DFT results

* Eu3MgSi2O8 (space group C2/c): r2SCAN largest atomic moment 6.78 μB, magnetisation 1.37 T, lead of parallel spins over the best other order 5 meV per magnetic atom
* BiTeF (space group R-3m): rev-vdW-DF2 volume 26.6 Å³ per atom
* Ba2Sn (space group Pnma): r2SCAN+rVV10 density-of-states mass of the electrons 0.34 mₑ, electron mass in the lightest direction 0.17 mₑ, electron mass in the heaviest direction 0.69 mₑ, electrons' distance to the next band at their edge 0.60 eV, density-of-states mass of the holes 0.58 mₑ, hole mass in the lightest direction 0.17 mₑ
* half-Heusler HfRuSb: r2SCAN density 10.74 g/cm³, energy above competing phases 58 meV/atom, cohesive energy 5.67 eV/atom, states at Fermi level 1.12 per eV per atom
* OsSeS (space group P213): r2SCAN formation energy -0.36 eV per atom
* CsPt4Ge4 (space group I4/m): r2SCAN, from the optical spectrum plasma energy of the free electrons 2.86 eV
* BiSBr (space group C2/m): r2SCAN electronic permittivity 7.16
* MgTiIr2 (space group Fm-3m): r2SCAN formation energy -0.86 eV per atom
* NaOsO3 (space group Pm-3m): r2SCAN computed least direct gap 1.00 eV; vs observed: NaOsO3 (Pnma): band gap 0.1 eV (extrapolated to 0 K, by optical conductivity)
* CsCdBi (space group P2_13): PBE computed band gap 0.19 eV
* ordered SiI0.5Br0.5 (space group P3m1): r2SCAN+D4 magnetic moment 0.00 μB per atom
* LiSb2 (space group Fm-3m): r2SCAN volume 24.2 Å³ per atom